Calculated properties

Formula & Space group & Case & Method & Result & measured \\
\hline
Al2YScO6 & P-3m1, #164 & pressurized to 10 GPa & DFT (LDA) & hole mass (harmonic mean over directions) 1.081 m_e & - \\
AlGa3PAs3 & Pm & - & DFT-PBEsol & mean distance from the Al site to its 4 nearest neighbours 2.430 Å & - \\
NbSi2C3 & P3m1 & - & MS2 & density of states within about 0.4 eV of the Fermi level 0.286 states/eV per atom & - \\
Ti5Te4 & I4/m & at 2 GPa & DFT-PBEsol & density of states within about 0.2 eV of the Fermi level 0.742 states/eV per atom & - \\
Sn2GeGa5 & P3m1 & on the lattice of Sn2GeSi5 & DFT-r2SCAN & density of states within about 0.2 eV of the Fermi level 0.456 states/eV per atom & - \\
AlGaIn2N4 & P-42m, #111 & - & B3LYP & calculated smallest direct gap 2.207 eV & - \\
In2SbAs & P-4m2, #115 & pressurized to 4 GPa & DFT-PBE & change in volume -7.614 % & - \\
NiCuZn2 & Pmmm & +2.4% biaxial strain in the (010) plane & DFT-r2SCAN & lowest optical phonon at the zone centre (negative if imaginary) 148.2 cm⁻¹ & - \\
Na5Cl4Br & R-3m, #166 & ε_biax = -2.25% in the (0001) plane & DFT-r2SCAN & energy relative to the unstrained cell 4.507 meV/atom; mean in-plane stress, positive in tension -1.298 GPa & - \\
Bi2Sn2Li3 & C2/m, #12 & - & PET-MAD-S 1.6 (machine-learned potential) & formation energy -0.20 eV per atom & - \\
PbSnAs2 & R3m & at 1 GPa & PBE+D3(BJ) & change in volume -3.622 % & - \\
Al2PtTa & I4/mmm, #139 & - & DFT-PBEsol & density of states within about 0.2 eV of the Fermi level 0.564 states/eV per atom; mean Fermi velocity 3.609 10⁵ m/s & - \\
TaWSTe3 & P3m1, #156 & - & rev-vdW-DF2 & density 8.980 g/cm³; mean distance to the nearest neighbour 2.672 Å; lattice constant a 3.491 Å; lattice constant c 13.66 Å; mean distance from the Ta site to its 6 nearest neighbours 2.781 Å & - \\
CdCl2-type NiCl2 & R-3m & -2% biaxial strain in the (0001) plane & LDA (VWN) & net magnetic moment 0.67 μB per atom & - \\
WZrSeTe3 & P3m1 & -0.75% uniaxial strain along [1-100] & rev-vdW-DF2 & lattice constant a 3.638 Å; lattice constant c 13.77 Å; density 7.711 g/cm³; mean distance to the nearest neighbour 2.748 Å; shortest distance from Te to its first shell of neighbours 2.752 Å; longest distance from Te to its first shell of neighbours 2.917 Å & - \\
VS2 & - & sheet, on the lattice of TaS2 & WC & net magnetic moment 0.31 μB per atom & - \\
anatase-type SnO2 & - & - & DFT-HSE06 & calculated smallest direct gap 3.719 eV & SnO2 (P42/mnm): band gap 3.6 eV (300 K, optical) \\
PbSi & I-4m2, #119 & at the lattice parameters of PbGa & DFT-PBEsol & calculated band gap 0.00 eV & - \\
AlNiNa2F7 & Imma, #74 & - & PBE+U & calculated gap between filled and empty bands at the mesh's k-points, which can be wider than the band gap (0 if under 0.1 eV) 5.67 eV & - \\
Al3NiPt & P3m1, #156 & - & DFT-PBEsol & lattice constant a 4.109 Å; lattice constant c 5.040 Å; density 7.544 g/cm³; mean distance to the nearest neighbour 2.472 Å; shortest distance from Pt to its first shell of neighbours 2.501 Å; longest distance from Pt to its first shell of neighbours 2.832 Å & - \\
NiCoSi4 & C2/m, #12 & +3% strain along the [001] axis, no transverse cell relaxation & PET-MAD-S 1.6 (machine-learned potential) & energy relative to the unstrained cell 9.315 meV/atom; uniaxial stress, positive in tension 7.711 GPa & - \\
SnMgO3 & R32, #155 & uniaxial strain ε = -1.2% along [11-20] & DFT-PBEsol & mean transverse strain 0.371 % & - \\
GaAl3PAs3 & Pm & - & DFT-PBEsol & density 3.797 g/cm³; mean distance to the nearest neighbour 2.413 Å; lattice constant a 6.522 Å; lattice constant b 3.968 Å; lattice constant c 6.866 Å; β of the conventional cell 90.02 ° & - \\
Bi2In5Ag3Au2 & Cm, #8 & - & DFT-PBEsol & density 10.22 g/cm³; mean distance to the nearest neighbour 2.832 Å; lattice constant a 11.52 Å; lattice constant b 4.246 Å; lattice constant c 12.32 Å; β of the conventional cell 112.7 ° & - \\
Cd2SSe & R3m, #160 & ε_biax = -3% in the (0001) plane & Stillinger-Weber (force field) & energy relative to the unstrained cell 19.41 meV/atom; mean in-plane stress, positive in tension -4.090 GPa & - \\
HgCsSbSe3 & Cmc2_1, #36 & (100) in-plane biaxial strain of +2%, no out-of-plane cell relaxation & PET-OMat-S (machine-learned potential) & energy relative to the unstrained cell 2.376 meV/atom; mean in-plane stress, positive in tension 0.528 GPa & - \\
SnPt2S6 & P-3m1 & - & PBE+D3(BJ) & volume 19.1 Å³ per atom & - \\
Hf2PbBaO6 & P4/mmm, #123 & - & DFT-HSE06 & calculated band gap 4.71 eV & - \\
ZrPbO3 & Amm2, #38 & ε_biax = -0.8% in the (001) plane & HSE06@PBE & calculated smallest direct gap 3.969 eV & - \\
AlLa2As3 & P-6m2, #187 & - & revPBE & density of states within about 0.2 eV of the Fermi level 0.477 states/eV per atom & - \\
Ni5Pt & P2/m, #10 & uniaxial strain ε = +0.75% along [010] & optB88-vdW & net magnetic moment 0.59 μB per atom & - \\
Nb3Mo3C4 & P4mm & at 2.5 GPa & SCAN & density of states within about 0.2 eV of the Fermi level 0.446 states/eV per atom & - \\